Computed values

[r2SCAN+rVV10] Li5Nb4SbF30 in P3: average volume per atom = 12.0 Å3/atom
[r2SCAN] GdCu6AlSb6F42 in P-1: average volume per atom = 14.2 Å3/atom
[r2SCAN] Ni3Sb in I4/mmm: average volume per atom = 12.6 Å3/atom; vs lab value: Ni3Sb (Pmmn): volume 13.02 Å³/atom (diffraction)
[HSE06] MgZn5O6 in P63cm: average volume per atom = 11.9 Å3/atom
[r2SCAN0] KCa23Zr3TaO32 in Amm2: average volume per atom = 14.4 Å3/atom
[PBEsol] PtGe3O8 in C2/m: average volume per atom = 9.8 Å3/atom
[LDA] ScTiPd2Sn2 in P-4m2: average volume per atom = 19.6 Å3/atom
[r2SCAN+rVV10] beryllium telluride (BeTe) in F-43m: average volume per atom = 22.4 Å3/atom
[r2SCAN] HgMo4S8 in Cmc21: average volume per atom = 25.4 Å3/atom
[r2SCAN+rVV10] PrIF2 in R-3m: average volume per atom = 21.5 Å3/atom
[r2SCAN+rVV10] Li6MgTe4 in R-3m: average volume per atom = 23.1 Å3/atom
[r2SCAN+rVV10] La2NiCl4 in I4/m, no spin: average volume per atom = 27.4 Å3/atom
[r2SCAN+rVV10] Hg2CdBe3Te6 in I-42d: average volume per atom = 27.7 Å3/atom
[r2SCAN] Mn5Fe2 in C2/m: average volume per atom = 13.3 Å3/atom
[r2SCAN+rVV10] Bi5Te6 in Cm: average volume per atom = 40.3 Å3/atom
[r2SCAN] Ag2Nb7O19 in C2: average volume per atom = 12.2 Å3/atom